We ran LDA on Si-alloyed polar Pca2₁ ZrO2 with Si on 6.25% of cation sites (all stresses relaxed to zero, one SQS model Zr30Si2O64, homogeneous (not domain-wall) switching with polar and spacer layers swapped) (remark: the same calculation in r2SCAN+rVV10 missed its lab check; real films switch at far lower fields) and found that its forward intrinsic coercive field (maximum-slope estimate from the switching path) is 16.5 MV/cm and its backward-switching intrinsic Ec, from the steepest gradient of the energy–polarization path is 7.5 MV/cm.
We ran rev-vdW-DF2 on BCl adsorbed on Rh(211) and found that its q_ads (Bader) is -0.01 e, its adsorbate-induced work function change, one adsorbate per 1.07 nm² is 0.05 eV and its highest adsorbate normal-mode frequency (harmonic approximation) is 636 1/cm.
We ran RPBE//r2SCAN+rVV10 on the reaction O(surface) + 2 HF(g) → 2 F(surface) + H2O(g) on initially clean monoclinic ZrO2(-111) with 1.5 O per nm² each replaced by 2 F (cell area 1.33 nm²) (remark: not checked against measurements) and found that its integral reaction energy at this coverage, averaged from zero coverage is -1.82 eV and its interval-averaged reaction energy (coverage from 0.8/nm² to the current coverage) is -1.76 eV.
When the Σ27 (552)[1-10] symmetric tilt grain boundary in fcc Al is calculated with r2SCAN, the minimum Al-Al distance is 2.68 Å.
We ran DD-r2SCAN on a Re dopant on a Hf site in monoclinic hafnia (P21/c) (net magnetization 2 μB (q = +1), 3 μB (q = 0)) (remark: a lower electronic state was found; such barriers missed their lab check, and real ones can be far lower) and found that its height of the crossing point above the initial-state minimum in the configuration coordinate diagram, electron capture at q = +1 is 0.59 eV and its nonradiative electron capture barrier in the Marcus approximation, charge state +1 before capture is 0.46 eV.
We ran r2SCAN on a Ga atom (bonded to 4 O; 3.48 Å from the defect) at interstitial H (charge -1; as H on metal; nearest metals Ga at 1.6 Å, Ga at 1.7 Å, Ga at 2.5 Å, Ga at 2.6 Å and Ga at 3.2 Å) in non-crystalline Ga2O3 (remark: not checked against measurements; a learned potential made the glass; usually not the lowest form at this charge; without the cell's charged background, about 0.2 eV higher per unit of positive charge; with the core hole its sign may differ) and found that its initial-state Ga 1s core-level shift (CLS) from the mean Ga binding energy in the defect-free film is 0.28 eV and its initial-state Ga 1s core-level binding energy shift relative to the same atom in the defect-free structure is -0.30 eV.
We ran PBEsol on B2 ScCu and found that its unit-cell edge length a is 3.209 Å. In experiments on it, a = 3.257 Å (experimental lattice constant quoted from earlier work).
We ran scalar-relativistic CCSD(T) on an isolated pair of neutral He and Mn atoms (lowest electronic state found, relative to the separate atoms) (remark: not checked against measurements) and found that its interatomic potential energy U(r) at r = 1.2 Å is 6.235 eV, its interatomic potential energy U(r) at r = 1.3 Å is 4.352 eV, its interatomic potential energy U(r) at r = 1.4 Å is 3.146 eV, its interatomic potential energy U(r) at r = 1.5 Å is 2.356 eV, its interatomic potential energy U(r) at r = 1.6 Å is 1.823 eV and its interatomic potential energy U(r) at r = 1.8 Å is 1.166 eV.
When a vacant N site neighboring an Al dopant on a Si site in disilicon dinitride oxide (Cmc21) (charge +1, spin 1/2, about C1 symmetry, nucleus: O with 2 Si at 1.59 to 1.67 Å, 3.65 Å from the atom with the most spin) is calculated with PBEsol on HSE06 geometries (remark: this charge is never the stable one; not fully relaxed), the isotropic ¹⁷O hyperfine constant A_iso is -40.3 MHz, the uniaxial hyperfine constant b of the oxygen-17 nucleus (A∥ = a + 2b) is -4.68 MHz, the electric quadrupole interaction constant eQV_zz/h of O-17 is -5.31 MHz and the site spin magnetisation (Voronoi-cell integration) is 0.037 electrons.
When a pair of neutral K and Lu atoms in vacuum (lowest of the calculated electronic states) is calculated with scalar-relativistic r2SCAN, the E_HOMO at R = 0.3 Å is -3.51 eV, the E_HOMO at R = 0.35 Å is -3.55 eV, the E_HOMO at R = 0.4 Å is -3.25 eV, the E_HOMO at R = 0.45 Å is -3.94 eV, the E_HOMO at R = 0.5 Å is -3.89 eV and the E_HOMO at R = 0.6 Å is -3.86 eV.
We ran r2SCAN on an O atom (neighbours Ga at 1.84 Å (which has 4 O), Zn at 2.11 Å (4 O), Zn at 2.17 Å (4 O), In at 2.19 Å (5 O)) in amorphous oxide with a metal composition of In:Ga:Zn = 1:3:6 (defect-free quenched configuration #1) (remark: not checked against measurements; a learned potential made the glass) and found that its initial-state O 1s core-level shift (CLS) from the mean O binding energy in the defect-free film is 0.00 eV.
We ran a mean-field microkinetic model on r2SCAN+rVV10//rev-vdW-DF2 (worse than guessing on published processes) on thermal Ir ALD on Ir(111) with (EtCp)Ir(CHD) as the precursor and H2 as the co-reactant (doses: 10 Pa for 2 s then 100 Pa for 10 s, with 5 s purges, chd: 1,3-cyclohexadiene) (remark: this model missed its lab check; the model has no sink for the precursor's carbon, so any that stays limits growth; no growth of Ir; that may be false, as this functional puts deposition too far uphill) and found that its net growth per cycle (GPC) of Ir at 100 °C is 0.00 atoms/nm², its net growth per cycle (GPC) of Ir at 200 °C is 0.00 atoms/nm² and its net growth per cycle (GPC) of Ir at 300 °C is 0.12 atoms/nm².